Simulation summary

crystal; space group; theory; remark; result; lab value
V3GaNiSe8; R3m; DFT-r2SCAN; -; "pressure coefficient of the band gap dE_g/dP -16.5 meV/GPa; calculated band-gap deformation potential dE_g/d ln V 0.97 eV; d ln μ/d ln V of the magnetic moment μ 0.56; bulk modulus 58.8 GPa"; -
SrMg2CrN4; Pmn21; DFT-r2SCAN; -; "pressure coefficient of the band gap dE_g/dP 18.5 meV/GPa; calculated band-gap deformation potential dE_g/d ln V -1.97 eV; calculated dE_g^dir/d ln V -1.44 eV; bulk modulus 106 GPa"; -
Nb2MnS6; C2/m; r²SCAN+rVV10; -; "pressure coefficient of the band gap dE_g/dP 3.2 meV/GPa; calculated band-gap deformation potential dE_g/d ln V -0.10 eV; calculated dE_g^dir/d ln V 1.18 eV; d ln μ/d ln V of the magnetic moment μ 0.19; bulk modulus 32.6 GPa"; -
Na2B2O4(OH)4·6H2O; P-1; r²SCAN+rVV10; -; "pressure coefficient of the band gap dE_g/dP 61.1 meV/GPa; calculated band-gap deformation potential dE_g/d ln V -1.94 eV; calculated dE_g^dir/d ln V -1.99 eV; bulk modulus 31.7 GPa"; -
AgF2; Cmce; r²SCAN+rVV10; -; "pressure coefficient of the band gap dE_g/dP -11.0 meV/GPa; calculated band-gap deformation potential dE_g/d ln V 0.65 eV; calculated dE_g^dir/d ln V -0.03 eV; d ln μ/d ln V of the magnetic moment μ -0.29; bulk modulus 59.7 GPa"; -
AlInBa2O5; Imma; DFT-r2SCAN; -; "pressure coefficient of the band gap dE_g/dP 37.6 meV/GPa; calculated band-gap deformation potential dE_g/d ln V -4.22 eV; calculated dE_g^dir/d ln V -4.22 eV; bulk modulus 112 GPa"; -
C28H28CoN2O12; P-1; r²SCAN+rVV10; -; "pressure coefficient of the band gap dE_g/dP 36.2 meV/GPa; calculated band-gap deformation potential dE_g/d ln V -0.75 eV; calculated dE_g^dir/d ln V -0.76 eV; bulk modulus 20.8 GPa"; -
Ba3Te4O11; P-1; DFT-r2SCAN; -; "pressure coefficient of the band gap dE_g/dP -59.6 meV/GPa; calculated band-gap deformation potential dE_g/d ln V 1.93 eV; calculated dE_g^dir/d ln V 1.54 eV; bulk modulus 32.4 GPa"; -
Re6Eu2S11; R-3c; DFT-r2SCAN; -; "pressure coefficient of the band gap dE_g/dP -33.4 meV/GPa; calculated band-gap deformation potential dE_g/d ln V 2.02 eV; calculated dE_g^dir/d ln V 2.01 eV; d ln μ/d ln V of the magnetic moment μ 0.01; bulk modulus 60.5 GPa"; -
SnInF3; Cmcm; r²SCAN+rVV10; -; "pressure coefficient of the band gap dE_g/dP -382 meV/GPa; calculated band-gap deformation potential dE_g/d ln V 6.12 eV; calculated dE_g^dir/d ln V 6.88 eV; bulk modulus 16.0 GPa"; -
Fe9Ca4O17; P1; r²SCAN+U; -; "pressure coefficient of the band gap dE_g/dP -45.1 meV/GPa; calculated band-gap deformation potential dE_g/d ln V 6.56 eV; calculated dE_g^dir/d ln V 5.82 eV; d ln μ/d ln V of the magnetic moment μ 0.08; bulk modulus 145 GPa"; -
Mn2ZnO8; P-3; r²SCAN+rVV10; -; "pressure coefficient of the band gap dE_g/dP -63.1 meV/GPa; calculated band-gap deformation potential dE_g/d ln V 1.56 eV; calculated dE_g^dir/d ln V 1.43 eV; bulk modulus 24.8 GPa"; -
RuAlBa2O6; R-3m; DFT-r2SCAN; -; "pressure coefficient of the band gap dE_g/dP -8.1 meV/GPa; calculated band-gap deformation potential dE_g/d ln V 1.11 eV; calculated dE_g^dir/d ln V 1.11 eV; d ln μ/d ln V of the magnetic moment μ 0.19; bulk modulus 137 GPa"; -
RbLiCdS2; I-4m2; r²SCAN+rVV10; -; "pressure coefficient of the band gap dE_g/dP 57.3 meV/GPa; calculated band-gap deformation potential dE_g/d ln V -1.70 eV; calculated dE_g^dir/d ln V -1.70 eV; bulk modulus 29.6 GPa"; -
IF3; Pnma; r²SCAN+rVV10; -; "pressure coefficient of the band gap dE_g/dP -86.1 meV/GPa; calculated band-gap deformation potential dE_g/d ln V 1.91 eV; calculated dE_g^dir/d ln V 1.42 eV; bulk modulus 22.2 GPa"; -
AlLiP2S6; C2/c; r²SCAN+rVV10; -; "pressure coefficient of the band gap dE_g/dP -37.2 meV/GPa; calculated band-gap deformation potential dE_g/d ln V 0.78 eV; calculated dE_g^dir/d ln V 0.93 eV; bulk modulus 21.0 GPa"; -
VLaCa2N4; Pmn21; DFT-r2SCAN; -; "pressure coefficient of the band gap dE_g/dP 7.0 meV/GPa; calculated band-gap deformation potential dE_g/d ln V -0.71 eV; calculated dE_g^dir/d ln V -0.71 eV; bulk modulus 100 GPa"; -
C20H10La2O18; P-1; r²SCAN+rVV10; -; "pressure coefficient of the band gap dE_g/dP 28.3 meV/GPa; calculated band-gap deformation potential dE_g/d ln V -1.10 eV; calculated dE_g^dir/d ln V -0.93 eV; bulk modulus 39.0 GPa"; -
CrRuF6; R-3; r²SCAN+U; -; "pressure coefficient of the band gap dE_g/dP -12.0 meV/GPa; calculated band-gap deformation potential dE_g/d ln V 0.55 eV; calculated dE_g^dir/d ln V 0.24 eV; d ln μ/d ln V of the magnetic moment μ 0.13; bulk modulus 46.1 GPa"; -
AlCaF5; P21/c; DFT-r2SCAN; -; "pressure coefficient of the band gap dE_g/dP 90.0 meV/GPa; calculated band-gap deformation potential dE_g/d ln V -6.12 eV; calculated dE_g^dir/d ln V -6.12 eV; bulk modulus 68.0 GPa"; -
cubic perovskite SrSiO3; -; DFT-r2SCAN; -; "pressure coefficient of the band gap dE_g/dP 67.6 meV/GPa; calculated band-gap deformation potential dE_g/d ln V -15.5 eV; calculated dE_g^dir/d ln V -15.3 eV; bulk modulus 229 GPa"; bulk modulus 211 GPa (diamond-anvil cell P-V data)
C16H14CaO8; C2/c; r²SCAN+rVV10; -; "pressure coefficient of the band gap dE_g/dP -185 meV/GPa; calculated band-gap deformation potential dE_g/d ln V 2.52 eV; bulk modulus 13.6 GPa"; -
KTbMo2O8; Pbcn; DFT-r2SCAN; 4f levels left out; "pressure coefficient of the band gap dE_g/dP -3.1 meV/GPa; calculated band-gap deformation potential dE_g/d ln V 0.09 eV; calculated dE_g^dir/d ln V 0.09 eV; bulk modulus 30.4 GPa"; -
WCaSr2O6; I4/m; DFT-r2SCAN; -; "pressure coefficient of the band gap dE_g/dP 11.0 meV/GPa; calculated band-gap deformation potential dE_g/d ln V -1.38 eV; calculated dE_g^dir/d ln V -2.47 eV; bulk modulus 126 GPa"; -
BaGeO2S; Cmcm; DFT-r2SCAN; -; "pressure coefficient of the band gap dE_g/dP 57.0 meV/GPa; calculated band-gap deformation potential dE_g/d ln V -2.85 eV; calculated dE_g^dir/d ln V -2.85 eV; bulk modulus 50.1 GPa"; -
C12H10Br2; C2/c; r²SCAN+rVV10; -; "pressure coefficient of the band gap dE_g/dP -35.6 meV/GPa; calculated band-gap deformation potential dE_g/d ln V 0.45 eV; calculated dE_g^dir/d ln V 0.96 eV; bulk modulus 12.5 GPa"; -
K2Si4O9; P-1; DFT-r2SCAN; -; "pressure coefficient of the band gap dE_g/dP 108 meV/GPa; calculated band-gap deformation potential dE_g/d ln V -2.55 eV; calculated dE_g^dir/d ln V -2.69 eV; bulk modulus 23.5 GPa"; -
C10H6CrO5; P-1; r²SCAN+rVV10; -; "pressure coefficient of the band gap dE_g/dP 3.5 meV/GPa; calculated band-gap deformation potential dE_g/d ln V -0.04 eV; calculated dE_g^dir/d ln V 0.11 eV; bulk modulus 12.6 GPa"; -
AlSeCl7; P1; r²SCAN+rVV10; -; "pressure coefficient of the band gap dE_g/dP 46.3 meV/GPa; calculated band-gap deformation potential dE_g/d ln V -0.59 eV; calculated dE_g^dir/d ln V -0.59 eV; bulk modulus 12.7 GPa"; -
C10H12N2O7; P1; r²SCAN+rVV10; -; "pressure coefficient of the band gap dE_g/dP -139 meV/GPa; calculated band-gap deformation potential dE_g/d ln V 2.18 eV; calculated dE_g^dir/d ln V 1.54 eV; bulk modulus 15.7 GPa"; -
ScCuCaS3; P21/m; DFT-r2SCAN; -; "pressure coefficient of the band gap dE_g/dP -15.9 meV/GPa; calculated band-gap deformation potential dE_g/d ln V 1.08 eV; calculated dE_g^dir/d ln V 0.89 eV; bulk modulus 67.8 GPa"; -
ZrBa4As4; P42/nmc; r²SCAN+rVV10; -; "pressure coefficient of the band gap dE_g/dP -23.7 meV/GPa; calculated band-gap deformation potential dE_g/d ln V 0.94 eV; calculated dE_g^dir/d ln V 0.96 eV; bulk modulus 39.7 GPa"; -